First-principles data

B2 LaMg in Pm-3m | revTPSS | formation energy -0.11 eV/atom [experimental value: formation enthalpy = -24.3 kJ/mol (298 K)]
NiAs-type PtSn in P6_3/mmc, #194 | OFR2 | formation energy -0.60 eV/atom [experimental value: formation enthalpy = -117 kJ/mol (give or take 0.022, at 298 K, by direct calorimetry)]
Li2O in Fm-3m | r2SCAN+D3 | formation energy -2.06 eV/atom [experimental value: formation enthalpy = -142.3 kcal/mol (298 K)]
EuZnGeS4 in Fddd, #70 | r2SCAN+D4 | formation energy -1.14 eV/atom
TiCoSn in F-43m, #216 | r2SCAN, corrected for spin-orbit coupling | formation energy -0.28 eV/atom
2-manganese tetraphosphide | r2SCAN0 | formation energy -0.03 eV/atom
xenotime holmium phosphate | MS2 | formation energy -3.12 eV/atom [experimental value: formation enthalpy = -1972 kJ/mol, or -3.406 eV/atom (powder, 298.15 K, oxide-melt solution calorimetry)]
CaZn2P2 in P-3m1 | vdW-DF3-opt2 | formation energy -0.74 eV/atom
cesium antimony iodide in P-3m1, #164 | vdW-DF3-opt2 | formation energy -0.91 eV/atom
monazite europium phosphate | r2SCAN+rVV10 | formation energy -3.04 eV/atom [experimental value: formation enthalpy = -1870 kJ/mol, or -3.231 eV/atom (powder, 298 K, oxide melt solution calorimetry)]
PdCrO2 delafossite | r2SCAN | formation energy -1.71 eV/atom
calcite calcium carbonate in R-3c, #167 | r2SCAN+D3 | formation energy -2.46 eV/atom [experimental value: formation enthalpy = -1206.9 kJ/mol (calcite, 298 K)]
SrO2 in I4/mmm | PET-MAD (a learned potential that was trained on r2SCAN), at its own relaxed structure and not DFT's | formation energy -2.11 eV/atom [experimental value: formation enthalpy = -153.6 kcal/mol (298 K)]
Li3NiCoMnO6 in C2, #5 | PBE0 | formation energy -1.83 eV/atom
Re2P in Pnma, #62 | vdW-DF-cx | formation energy -0.33 eV/atom
D022 titanium trialuminide in I4/mmm, #139 | AM05 | formation energy -0.40 eV/atom [experimental value: formation enthalpy = -145.6 kJ/mol (300 K)]